Calculated properties

Calculations on β-cobalt monoaluminide (at a pressure of 9 GPa) with LDA (VWN) yield an average DOS within approximately ±0.2 eV of the Fermi level of 0.376 states/eV per atom and a mean magnitude of the group velocity on the Fermi surface of 3.137 10⁵ m/s.
With PBEsol, we obtain for Rb2MnF4 (I4/mmm) (+0.75% biaxial strain in the (001) plane) a mean atomic volume of 17.6 Å3/atom.
With HSE06, we obtain for rutile-type zirconium oxide (P42/mnm) a theoretical lowest direct bandgap of 5.321 eV. Measurements on ZrO2 (monoclinic, P21/c) find a smallest direct gap of 5.3 eV (electron energy loss spectroscopy).
Calculations on ferrous selenide (FeSe) (P4/nmm) (-1% (001) biaxial strain) with rev-vdW-DF2 (remark: doubtful) yield a (001) out-of-plane strain of 0.959 %.
Calculations on ordered HTa0.5Nb0.5O3 (R3) with MACE-MPA-0 (machine-learned potential) yield a ΔEf of -2.09 eV per atom.
Calculations on PbGe9 (Imm2) with GFN1-xTB (tight binding) (remark: without LO-TO splitting) yield an ω_max(Γ) of 224 cm⁻¹.
With PBE, we obtain for rock-salt LiCl (Fm-3m) a polycrystalline Poisson's ratio ν (Hill average) of 0.236, a longitudinal sound speed in the polycrystalline material of 5.358 km s⁻¹, a transverse acoustic velocity vT in polycrystalline form of 3.150 km s⁻¹ and an elastic Debye temperature θD of 403.6 K. Experimentally, LiCl (Fm-3m) has a Poisson's ratio of 0.248 (NaCl structure, polycrystal, 298 K, Voigt-Reuss-Hill average of single-crystal constants, from single-crystal elastic constants), a longitudinal speed of sound of 5.26 km/s (NaCl structure, polycrystal, derived from elastic constants and density, VRH average), a transverse speed of sound of 3.108 km/s (rock salt, 300 K, Hill average of single-crystal constants, ultrasonic pulse) and a Debye temperature of 422 K.
With SevenNet-0 (machine-learned potential), we obtain for ZrTaSe2 (P-6m2) a minimum optical phonon frequency ω_min at the Γ point (imaginary modes negative) of 38.75 cm⁻¹.
With r²SCAN+rVV10, we obtain for VWSi4 (P4/mmm) a ΔEf of -0.38 eV per atom.
With HSE06, we obtain for TiZr3O8 (I4/mmm) (at 6 GPa) a theoretical energy gap of 3.39 eV.
Calculations on Ba2ZrTiO6 (P4/mmm) (-1.2% biaxial strain in the (001) plane) with PBEsol yield a mean atomic volume of 13.4 Å3/atom.
Calculations on Sn4Cu3Au (C2) (-1% (001) biaxial strain) with r²SCAN+rVV10 yield an average DOS within approximately ±0.4 eV of the Fermi level of 0.314 states/eV per atom.
Calculations on hafnium germanate (HfGeO4) (Cmmm) with HSE06@PBE yield a theoretical lowest direct bandgap of 3.558 eV.
Calculations on chalcopyrite MgSiP2 (I-42d) with PBE yield a minimum optical phonon frequency ω_min at the Γ point (imaginary modes negative) of 122.3 cm⁻¹.
With MACE-MPA-0 (machine-learned potential), we obtain for a sheet of SnO (+1.6% biaxial strain in its plane) a ΔE vs. the undeformed cell of 1.711 meV/atom and a mean in-plane 2D stress (positive = tensile) of 0.466 N/m.
With MACE-MPA-0+D3(BJ) (machine-learned potential), we obtain for Ti3SrBa2O9 (Cmmm) (remark: without LO-TO splitting) an ω_max(Γ) of 754 cm⁻¹.
With PBEsol, we obtain for Pt2PdCo3 (P3m1) (constrained to the Co3PdNi2 lattice) an average nearest-neighbor distance ⟨dNN⟩ of 2.426 Å and a mean distance between the platinum site and the 12 closest atoms of 2.577 Å.
Calculations on 4H-Ag (P63/mmc) (+4.5% shear strain between [0001] and [11-20]) with PET-OMAD-S (machine-learned potential) yield a ΔE vs. the undeformed cell of 3.927 meV/atom and a shear stress σs of 1.555 GPa.
Calculations on Al2GaIn4P7 (R3m) with MACE-MPA-0+D3(BJ) (machine-learned potential) yield a mean atomic volume of 23.4 Å3/atom.
With PW91, we obtain for Ta2HfC3 (Immm) (-1% (001) biaxial strain) an average DOS within approximately ±0.2 eV of the Fermi level of 0.281 states/eV per atom, a ΔE vs. the undeformed cell of 4.873 meV/atom and a direction-averaged in-plane stress σip (positive for tension) of -6.746 GPa.
With revPBE, we obtain for PbSnSi (P3m1) an average DOS within approximately ±0.2 eV of the Fermi level of 0.264 states/eV per atom.
Calculations on ZrTa2C3 (P-3m1) with PBE yield a mean atomic volume of 11.7 Å3/atom.
With PBEsol, we obtain for PdCoSi2 (P21) (ε_[100] = -2.4%, uniaxial) a mean atomic volume of 12.2 Å3/atom.
Calculations on NiCoFeTi (Pmm2) (constrained to the MnFeCoNi lattice) with PBEsol yield a magnetization M of 0.31 μB per atom.
Calculations on CdZnSSe (Pmc21) (+2.4% uniaxial strain along [010], other dimensions held) with PBE0@PBE yield a theoretical energy gap of 2.64 eV. In the lab, Cd0.5Zn0.5S0.5Se0.5 (wurtzite, P63mc) shows a band gap of 2.45 eV (film, 300 K, optical transmission).
With r2SCAN, we obtain for ordered SnS1.25Se0.75 (Cm) (ordering with Cm symmetry, 33% of pairs unlike) (remark: doubtful: it includes the strain energy of another functional's geometry) a ΔEf of -0.45 eV per atom.
Calculations on AlTa (P4/mmm) (ε_[001] = -1%, uniaxial) with PET-OMat-S (machine-learned potential) yield a minimum optical phonon frequency ω_min at the Γ point (imaginary modes negative) of 221.1 cm⁻¹.
Calculations on In3N2As (I-4m2) with PET-OMAD-S (machine-learned potential) yield a mean atomic volume of 19.1 Å3/atom.
Calculations on zinc metasilicate (ZnSiO3) (Pmn21) with SevenNet-l3i5 (machine-learned potential) yield a ΔEf of -2.08 eV per atom. As measured, ZnSiO3 (phase not stated) has a formation enthalpy of -306.95 kcal/mol (298 K).
Calculations on thallous selenide (Tl2Se) (P63/mmc) (at a pressure of 0.5 GPa) with PBE yield a cell parameter a of 5.474 Å, a c of 6.926 Å, a crystallographic density Dx of 9.012 g/cm^3, an average nearest-neighbor distance ⟨dNN⟩ of 3.261 Å and a d_avg (Tl site to first-shell neighbours) of 3.509 Å. In experiments on Tl2Se (phase not stated) at ambient pressure, the density is 9.05 g/cm³ (298 K).
With r2SCAN, we obtain for ordered Ba0.5Ca0.5TiO3 (P4/mmm) (at a pressure of 8 GPa) a mean atomic volume of 11.7 Å3/atom.
With PBE, we obtain for chalcopyrite CuInSe2 (I-42d) a cell parameter a of 5.860 Å, a c of 11.79 Å, a crystallographic density Dx of 5.515 g/cm^3, an average nearest-neighbor distance ⟨dNN⟩ of 2.494 Å, a minimum first-shell distance around Se of 2.441 Å and a maximum first-shell bond length around selenium of 2.653 Å. Experiment gives it a = 5.782, c = 11.62 Å (tetragonal) and a density of 5.65 g/cm³ (chalcopyrite).